Calculated properties

Task: estimate the r²SCAN result for LuRhH6 [R-3m].
Answer: average volume per atom 8 A^3/atom

Task: estimate the PBEsol result for MnCo [Pmma, No. 51].
Answer: average volume per atom 10 A^3/atom

Task: estimate the HSE06+D3(BJ) result for WSSe [Cm, No. 8].
Answer: average volume per atom 18 A^3/atom

Task: estimate the mBEEF result for CuAl2Se4 [P-42m, No. 111].
Answer: average volume per atom 24 A^3/atom

Q: What does PBEsol give for ordered Ba0.5Ca0.5 [P4/mmm, No. 123]?
A: The average volume per atom is 50 A^3/atom.

Q: What does PBEsol give for TlSbTeO6 [P312, No. 149] ((0001) in-plane biaxial strain of -1%)?
A: The average volume per atom is 16 A^3/atom.

Q: What does rigid-ion Morse (force field) give for TiSn3O8 [C222, No. 21]?
A: The average volume per atom is 13 A^3/atom.

Q: What does PET-OMAD-S (machine-learned potential) give for KGaSe3 [Cmc2_1, No. 36]?
A: The average volume per atom is 27 A^3/atom.

Task: estimate the rVV10 result for WMo2STe2Se3 [Cm, No. 8].
Answer: average volume per atom 23 A^3/atom

Q: What does PET-MAD-S 1.6 (machine-learned potential) give for BaCaAg2As2 [P-3m1] (+2% biaxial strain in the (11-20) plane)?
A: The average volume per atom is 26 A^3/atom.

Task: estimate the r²SCAN result for YScAu4 [C2/m, No. 12].
Answer: average volume per atom 20 A^3/atom

Q: What does PET-OMat-S+D3(BJ) (machine-learned potential) give for Sb2Se2Te [R-3m, No. 166] (uniaxially strained by -2% along [0001])?
A: The average volume per atom is 28 A^3/atom.
When unstrained Sb2Se2Te (R3m) is measured, the volume is 28.79 Å³/atom (diffraction).

Q: What does r²SCAN give for NaAgAl2S4 [I-4] (+1% biaxial strain in the (001) plane)?
A: The average volume per atom is 22 A^3/atom.

Task: estimate the PBEsol result for WSi [P4/nmm, No. 129] (uniaxially strained by -1% along [100]).
Answer: average volume per atom 14 A^3/atom

Task: estimate the HSE06 result for YPd2Al [P6_3/mmc, No. 194] (at p = 12 GPa).
Answer: average volume per atom 17 A^3/atom

Task: estimate the PBEsol result for BeO2 [Pa-3, No. 205].
Answer: average volume per atom 7 A^3/atom

Task: estimate the HSE06 result for Zr2As [I4/mmm, No. 139] (uniaxially strained by -1% along [001]).
Answer: average volume per atom 19 A^3/atom

Q: What does CAM-B3LYP give for CsSnGaF6 [P1, No. 1]?
A: The average volume per atom is 19 A^3/atom.

Task: estimate the r²SCAN result for ordered PbSe0.5Te0.5 [P4/nmm, No. 129] ((001) in-plane biaxial strain of +0.8%).
Answer: average volume per atom 33 A^3/atom

Q: What does SevenNet-0+D3(BJ) (machine-learned potential) give for CsH2I [Pmmn, No. 59] (remark: doubtful: it relaxed to a cell whose proportions differ from the given one's by over 8%)?
A: The average volume per atom is 29 A^3/atom.

Task: estimate the r2SCAN+SOC result for ordered W0.75Mo0.25Ta2 [Immm, No. 71].
Answer: average volume per atom 17 A^3/atom

Task: estimate the PBEsol result for W2Mo4RuCu [Pmmm, No. 47].
Answer: average volume per atom 15 A^3/atom

Q: What does r²SCAN give for ordered Ba0.8Ca0.2Se [R-3m, No. 166]?
A: The average volume per atom is 34 A^3/atom.

Q: What does LDA give for InAl2P2As [Imm2]?
A: The average volume per atom is 22 A^3/atom.